Calculated properties

Experiment gives BaSbO3 (breathing-distorted cubic perovskite, Fm-3m) a smallest direct gap of 2.54 eV (powder, 300 K, diffuse reflectance spectroscopy). HSE06 gives BaSbO₃ in R3̄, No. 148 a calculated minimum vertical gap between the valence and conduction bands of 2.73 eV.